Simulation summary

According to r2SCAN0, Pb$_{3}$Ge$_{2}$SeTe$_{4}$ (R3m) has a calculated bandgap of 1.4 eV.
According to HSE06, Al$_{3}$P$_{2}$Sb (P3m1) (uniaxially strained by -0.8% along [11$\bar{2}$0]) has a calculated bandgap of 0.8 eV.
According to HSE06, In$_{3}$Al$_{2}$As$_{2}$Sb$_{3}$ (Imm2) has a calculated bandgap of 0.8 eV.
At the HSE06 level, AlIn$_{3}$S$_{2}$Se$_{4}$ (P1) shows a calculated bandgap of 2.1 eV.
According to MN15, Cu$_{2}$ZnGeTe$_{4}$ (I$\bar{4}$2m) has a calculated bandgap of 1.9 eV.
According to M06-SX, PtSeO4 (I-4) has a calculated bandgap of 3.5 eV.
At the DD-r2SCANH level, MgZnS2 (I-42d) shows a calculated bandgap of 4.8 eV.
At the GFN1-xTB (tight binding) level, 3R-NbS$_{2}$ (R3m) (remark: doubtful: it relaxed to a cell whose proportions differ from the given one's by over 8%) shows a calculated bandgap of 0.0 eV. As measured, NbS2 (phase not stated) has a band gap of 0 eV (a metal, no gap).
At the LDA level, 1T-VSe2 (P-3m1) (+1% uniaxial strain along [0001]) shows a calculated bandgap of 0.0 eV.
At the LDA level, CsKAg2ZrS4 (P2) shows a calculated bandgap of 1.7 eV.
At the r2SCAN level, ZnGa$_{2}$STe$_{2}$Se (P1) shows a calculated bandgap of 1.3 eV.
At the HISS level, orthorhombic perovskite YInO$_{3}$ ([001]–[010] shear strain: +2.25%) shows a calculated bandgap of 5.2 eV. Measurements on unstrained YInO3 (P63cm) find a band gap of 3.8 eV (powder, diffuse reflectance edge).
According to HSE06, ScTi$_{3}$N$_{4}$ (Pm$\bar{3}$m) has a calculated bandgap of 0.0 eV.
At the HSE06 level, MgZrTiO$_{5}$ (Cmc2$_{1}$) shows a calculated bandgap of 5.1 eV.
According to PBEsol, Pb$_{2}$SnSe$_{2}$Te (P3m1) has a calculated bandgap of 0.2 eV.
At the HSE06 level, PtAu$_{2}$Hg (Cmm2) shows a calculated bandgap of 0.0 eV.
According to HSE06, In$_{2}$Ga$_{5}$P$_{3}$As$_{4}$ (R3m) has a calculated bandgap of 1.3 eV.
According to M05, BaBi$_{2}$S$_{4}$ (R$\bar{3}$m) has a calculated bandgap of 2.8 eV.
At the r2SCAN level, Bi$_{2}$TlO$_{4}$F (C2/m) shows a calculated bandgap of 2.0 eV.
According to HSE06, Na$_{2}$SnZrS$_{4}$ (P2/m) has a calculated bandgap of 0.3 eV.
At the HSE06 level, NaYIn$_{2}$Br$_{6}$ (R3) ([0001]–[11$\bar{2}$0] shear strain: +1.8%) shows a calculated bandgap of 4.3 eV.
According to HSE06, Hg$_{2}$Zn$_{2}$Se$_{3}$Te (Pm) has a calculated bandgap of 0.7 eV.
According to GW (G₀W₀@HSE06), RbB$_{2}$NbO$_{6}$ (R$\bar{3}$) has a calculated bandgap of 4.7 eV.
According to SCAN, K$_{4}$GaI$_{5}$ (I4) (fixed Rb$_{4}$GaI$_{5}$ cell) has a calculated bandgap of 3.7 eV.
According to DD-r2SCANH, ZnTe (F$\bar{4}$3m) ([110]–[001] shear strain: +0.75%) has a calculated bandgap of 2.4 eV. In experiments on unstrained ZnTe (zinc blende, F-43m), the band gap is 2.25 eV.
At the MS1 level, BeCd2O3 (Imm2) shows a calculated bandgap of 0.8 eV.
According to optB88-vdW, Ca$_{2}$LuS$_{3}$ (P$\bar{3}$m1) has a calculated bandgap of 0.0 eV.
According to HSE06, Mg2Cd (C2/c) (on the lattice of Mg2Rh) has a calculated bandgap of 0.0 eV.
According to r2SCAN+D4, LiLuC2O6 (R-3) (+1.6% uniaxial strain along [0001]) has a calculated bandgap of 5.2 eV.
At the HSE06 level, V$_{2}$GaC (P6$_{3}$/mmc) ((0001) in-plane biaxial strain of +3%) shows a calculated bandgap of 0.0 eV.
At the HSE06 level, ZrTaTi2Si4 (Pm) shows a calculated bandgap of 0.0 eV.
At the HSE06 level, Ti3MoCN3 (Pmm2, No. 25) shows a calculated bandgap of 0.0 eV.